Experiment gives WB2 (P6/mmm) a volume of 8.03 Å³/atom (diffraction). When ReB2-type WB2 (P63/mmc) is calculated with PBEsol, the mean atomic volume is 9.4 Å^3/atom. As measured, TaGe2 (P6222) has a volume of 15.79 Å³/atom (diffraction). When CrSi2-type TaGe2 is calculated with SevenNet-0 (machine-learned potential), the mean atomic volume is 16.4 Å^3/atom. When rhombohedral Mg2SbAsSe6 (R3) is calculated with LDA, the mean atomic volume is 24.2 Å^3/atom. When tetragonal InAlPo2 (I4/mcm) is calculated with PBEsol, the mean atomic volume is 30.7 Å^3/atom. When tetragonal Ta4V4FeCo3 (P422) is calculated with HSE06, the mean atomic volume is 13.8 Å^3/atom. We ran HSE06 on Mo3WRu10Cu2 (Imm2) and found that its mean atomic volume is 13.6 Å^3/atom. Measurements on GeO2 (P42/mnm) find a volume of 9.23 Å³/atom (diffraction). We ran r2SCAN on monoclinic GeO2 (C2/m) and found that its mean atomic volume is 9.8 Å^3/atom. In experiments on MgHN (P6/m), the volume is 11.87 Å³/atom (300 K, diffraction). When orthorhombic MgHN (Ama2) is calculated with r2SCAN, the mean atomic volume is 9.6 Å^3/atom. When TaVSi (P4/nmm) is calculated with r2SCAN, the mean atomic volume is 14.5 Å^3/atom. When monoclinic In5NP3As (Cm) is calculated with PBEsol, the mean atomic volume is 23.5 Å^3/atom. We ran MACE-MPA-0 (machine-learned potential) on trigonal V3Mo2Cr4 (P-3m1) and found that its mean atomic volume is 13.1 Å^3/atom. When Fe2Pd6Au (Fmmm) is calculated with r2SCAN, the mean atomic volume is 14.7 Å^3/atom. When monoclinic NbTi2SnS8 (C2) is calculated with rVV10, the mean atomic volume is 21.2 Å^3/atom. We ran r2SCAN on monoclinic Nb3W2 (C2/m) and found that its mean atomic volume is 17.0 Å^3/atom. When monoclinic LaY5C3Se3 (Cm) is calculated with PBEsol, the mean atomic volume is 20.2 Å^3/atom. We ran PET-OMat-S+D3(BJ) (machine-learned potential) on triclinic Al2Ga2Se4TeS (P1) and found that its mean atomic volume is 27.3 Å^3/atom.